Simulation summary

MgZr3 (space group Cmcm) | DFT (PBEsol) | formation energy 0.07 eV/atom
PbCdBr2I2 (space group C2/m) | G0W0+BSE | binding energy of the lowest direct exciton 0.700 eV | refractive index at 589 nm with excitons 2.275
Ta2W2Ru (space group C2/m) | r2SCAN+SOC | density of states within about 0.2 eV of the Fermi level 0.688 states/eV per atom
Ru3Zr2Si (space group P-3m1) | DFT (PBEsol) | shear modulus (Hill average) 96.41 GPa | Young's modulus (Hill average) 252.6 GPa | highest zone-centre vibration of the computed cell 250.5 cm⁻¹ | energy of mixing from RuSi and RuZr in the Pm-3m structure -19.72 meV/atom | Poisson's ratio (Hill average) 0.310 | longitudinal speed of sound in a polycrystal 6.153 km/s
Sc3ZnO (space group Pm-3m) | DFT (PBEsol) (remark: without LO-TO splitting) | highest zone-center phonon 516 cm-1
Hf3ZrN (space group Pm-3m) | r2SCAN meta-GGA | bulk modulus 150 GPa
Ag2ZnTiS4 (space group I-4) | ωB97X | computed smallest direct gap 7.238 eV
TaPd (space group P4/nmm), -1.6% uniaxial strain along [100] | DFT (PBEsol) | lowest optical phonon at the zone centre (negative if imaginary) 132.7 cm⁻¹
CsInH4 (space group F-43m) | AFQMC | cohesive energy 2.228 eV/atom
CaSnSeTe (space group Pmm2) | HSE06 hybrid DFT | volume 30.5 Å³/atom
GaAlSe3 (space group Cmc2_1) | HSE06+D3(BJ) | formation energy -0.84 eV/atom
Ir (space group R-3m) | optB86b-vdW | volume 14.4 Å³/atom [measured: Ir (Fm-3m): volume 14.15 Å³/atom (diffraction)]
SnGeBi2Te5 (space group R3m), [1-100] axis strained uniaxially by +1.6% | r2SCAN+rVV10 | volume 33.2 Å³/atom
CrIrTe (space group Cmcm) | rVV10 | lowest optical phonon at the zone centre (negative if imaginary) 70.92 cm⁻¹
Ru2PtNi (space group Cmmm), +1.6% (100) biaxial strain | DFT (PBEsol) | resistivity at 300 K 14.6 μΩ cm
Na2SrPbBr6 (space group R3) | r2SCAN meta-GGA (remark: doubtful) | hole mass (harmonic mean over directions) 2.412 m_e
GdCuO2 (space group P63/mmc), at 3 GPa | DFT (PBEsol) | lowest optical phonon at the zone centre (negative if imaginary) 23.71 cm⁻¹
Ba4GeS5 (space group I4) | r2SCAN meta-GGA (remark: without LO-TO splitting) | highest zone-center phonon 305 cm-1
Ga2Al2N3As (space group Cmm2) | LAK (remark: doubtful: it includes the strain energy of another functional's geometry) | formation energy -0.62 eV/atom
Ti2HfNbC4 (space group P4mm) | PET-MAD-S 1.6 (machine-learned potential) (remark: without LO-TO splitting) | highest zone-center phonon 661 cm-1
Rb2K2Sr3CaSb4 (space group Fmm2) | PET-OMat-S (machine-learned potential) | transverse speed of sound in a polycrystal 1.467 km/s | elastic Debye temperature 137.6 K
TiRh2Ge2 (space group Fmmm) | PET-OMAD-S (machine-learned potential) | volume 15.6 Å³/atom
YAgS2 (space group P3m1) | DFT (PBEsol) | static dielectric constant 14.3
NbAu6Ga (space group P4/mmm) | MACE-MPA-0 (machine-learned potential) | elastic constant C44 21.77 GPa | Poisson's ratio (Hill average) 0.444 | longitudinal speed of sound in a polycrystal 3.099 km/s | transverse speed of sound in a polycrystal 0.987 km/s | elastic Debye temperature 128.1 K